Simulation summary

Calculations on CaNpF5 [#9] with r2SCAN yield a net magnetic moment μ of 0.00 μ_B/atom.
With PBE, we obtain for MoF3 (molybdenum trifluoride) [#167] a net magnetic moment μ of 0.00 μ_B/atom.
Calculations on L21 Co2TaAl with r2SCAN yield a net magnetic moment μ of 0.50 μ_B/atom. When it is measured, the saturation moment per atom is 0.375 μB.
Calculations on LiCa4Ge2Si [#140] with r2SCAN yield a net magnetic moment μ of 0.00 μ_B/atom.
With r2SCAN, we obtain for Sc3CoNi2Sb3 [#119] a net magnetic moment μ of 0.06 μ_B/atom.
With PBE, we obtain for K2PdBi2 [Cmcm] a net magnetic moment μ of 0.00 μ_B/atom.
With r2SCAN, we obtain for BaMnSbF [P4/nmm] a net magnetic moment μ of 0.00 μ_B/atom.
Calculations on BaIrSi3 [#107] with r2SCAN yield a net magnetic moment μ of 0.00 μ_B/atom.
Calculations on Ac2Au2ZnSn [#51] with r2SCAN yield a net magnetic moment μ of 0.00 μ_B/atom.
With r2SCAN+U, we obtain for Rb2NiFeO4 [#7] a net magnetic moment μ of 0.25 μ_B/atom.
Calculations on RbBeSb [P63/mmc] with HSE06 yield a net magnetic moment μ of 0.00 μ_B/atom.
Calculations on CsTi2As2 [#139] with r2SCAN yield a net magnetic moment μ of 0.00 μ_B/atom.